Calculated properties

According to r²SCAN+U, neutral V_Fe in FeSnF6 (P-1, #2) (Fe-rich) has an E_form of 3.69 eV.
According to DFT (r2SCAN), the (21-31) surface plane of NdNiAl (P-62m, #189) (non-spin-polarized) has a surface energy σ of 1.33 J m⁻².
At the DFT (r2SCAN) level, the (131) surface plane of NdCoSi2 (Cmcm, #63) (non-spin-polarized) shows an electron work function of 3.79 eV.
According to DFT (r2SCAN), the (114) surface plane of RbAg3Cu4Al8Te16 (I-4, #82) has a surface energy σ of 0.25 J m⁻².
According to DFT (r2SCAN), Fe4Co5 (I4/mmm) has a Wulff-averaged surface energy of 2.76 J m⁻², a degree of flatness of the equilibrium particle shape of 1.03, an elongation of the crystal's equilibrium form of 1 and an energy of formation of a 5 nm nanocrystal of 0.050 eV/atom.
At the r²SCAN+rVV10 level, La3AuN (Pnma, #62) shows a shear modulus μ of 28 GPa and an elastic modulus of 75 GPa.
Experiment gives HgGa2S4 (I-4) a volume of 22.21 Å³/atom (diffraction). At the r²SCAN+rVV10 level, defect chalcopyrite HgGa2S4 (I-4) shows a volume of 22.4 Å^3/atom.
At the DFT (r2SCAN) level, Fe6CoGa (P4/mmm) shows a shear modulus μ of 88 GPa and an elastic modulus of 228 GPa.
At the HSE06+D3 level, Ta3TeI4Br3 (P3m1) shows a theoretical band gap Eg of 1.45 eV.
According to the study of a defect (r²SCAN+rVV10, against HSE06's band edges), H_i in wurtzite-stannite Cu2MgSiSe4 has a defect formation energy at mid-gap under the most favorable growth conditions of 1.62 eV.
At the DFT (r2SCAN) level, the (110) surface plane of Hf5Se4 (I4/m, #87) shows an electron work function of 3.43 eV.
At the r²SCAN+rVV10 level, CrB-type NbB shows an elongation of the crystal's equilibrium form of 1.03, a degree of flatness of the equilibrium particle shape of 1.05, a fraction of the Wulff shape covered by the predominant {hkl} family of 35 %, a Wulff-averaged surface energy of 3.64 J m⁻², an energy of formation of a 5 nm nanocrystal of -0.540 eV/atom and a sphericity of the equilibrium crystal shape of 0.95.
According to DFT (r2SCAN), Sb2F7 (P21/m, #11) has a bulk elastic modulus of 19 GPa.
According to DFT (r2SCAN), V2W4Mo3 (I4/mmm, #139) has a crystal density of 13.65 g/cc, an energy above the convex hull of competing phases of 22 meV atom⁻¹, a cohesive energy per atom of 6.53 eV/atom and an electronic density of states at the Fermi level N(EF) of 0.48 per eV per atom.
According to RPBE, the (01-18) surface of Ti4C3O (R-3m) has a RPBE molecular adsorption energy of N2 of -0.20 eV.
According to DFT (LDA), Sc4HfN4 (R-3m) has a volume of 12.3 Å^3/atom.
According to DFT (r2SCAN), the (101) surface plane of AgRuTe4 (P2/m, #10) has a surface energy σ of 0.48 J m⁻².
At the DFT (r2SCAN) level, Fe4O5 (Cmcm, #63) shows a ΔHf of -1.50 eV/atom.
At the DD-RSH-CAM with spin-orbit coupling level, Al2Se3 (Cc) shows a theoretical Eg^dir − Eg (DD-RSH-CAM) of 0.00 eV.
According to G0W0 from r²SCAN, with the vacuum from r²SCAN, the (001) surface plane of Ca2PbSi3O9 (P-1, #2) has an electron affinity χ of the lowest-energy surface from G_0W_0 of 1.18 eV and a G₀W₀ ionization energy (IE) of the lowest-energy facet of 8.26 eV.
According to DFT (r2SCAN), Mg3Au2In (Pmc21, #26) has a crystal density of 8.22 g/cc, an energy above the convex hull of competing phases of 32 meV atom⁻¹, a cohesive energy per atom of 2.85 eV/atom and an electronic density of states at the Fermi level N(EF) of 0.27 per eV per atom.
At the DD-RSH-CAM, as a correction to r²SCAN+rVV10 level, the (100) surface plane of TlF (Pbcm, #57) shows an ionisation energy (DD-RSH-CAM) of 6.39 eV and an electron affinity χ calculated with DD-RSH-CAM of 2.13 eV.
At the BEEF-vdW, on RPBE's structures level, the (001) surface plane of Pd6CuTe (C2/m, #12) shows a ΔE_ads of C* (DFT, BEEF-vdW) of 2.02 eV, a CH3 adsorption energy (BEEF-vdW) of 0.88 eV and a difference in adsorption energies (C minus CH3) at the BEEF-vdW level of 1.14 eV.
At the r²SCAN+rVV10 level, CrCd4Zn3Sn8Sb16 (I-4, #82) shows a crystal density of 5.68 g/cc, an energy above the convex hull of competing phases of 39 meV atom⁻¹, a cohesive energy per atom of 2.73 eV/atom and an electronic density of states at the Fermi level N(EF) of 0.13 per eV per atom.
According to DFT (r2SCAN), the (001) surface plane of Gd2Co2AlC (Immm, #71) has a molecular N2 adsorption energy (DFT, r2SCAN) of -1.11 eV.
Experiment gives HfF4 (C2/c) a cohesive energy of 5.97 eV per atom (heats of formation). Experiment gives HfF4 (monoclinic, C2/c) a density of 7.13 g/cm³. At the DFT (r2SCAN) level, HfF4 (I4/mmm, #139) (non-spin-polarized) shows a crystal density of 6.39 g/cc and a cohesive energy per atom of 5.92 eV/atom.
According to r²SCAN+rVV10, Sr2PtGe (Cmcm, #63) has a bulk elastic modulus of 58 GPa.
At the DFT (r2SCAN) level, the (112) surface plane of Pa3Pd7P4 (C2/m, #12) (remark: on (112), S next to Pa, H to Pa and Pd) shows an energy of dissociatively adsorbed H2S with adjacent fragments, using the r²SCAN functional of -1.63 eV.
According to r²SCAN+rVV10, the (124) surface plane of Al4SbP3 (Amm2, #38) has a surface energy σ of 0.93 J m⁻².
According to DFT (r2SCAN), MnPd5Si (P4/mmm, #123) (remark: the magnetic order is undecided) has a net spin moment of 0.00 μB/atom.
At the r²SCAN+rVV10 level, Mg3CdSe4 (P-43m, #215) shows a volume of 26.5 Å^3/atom.
According to DFT (r2SCAN), LiCoGe (P4/nmm, #129) has a volume of 14.6 Å^3/atom.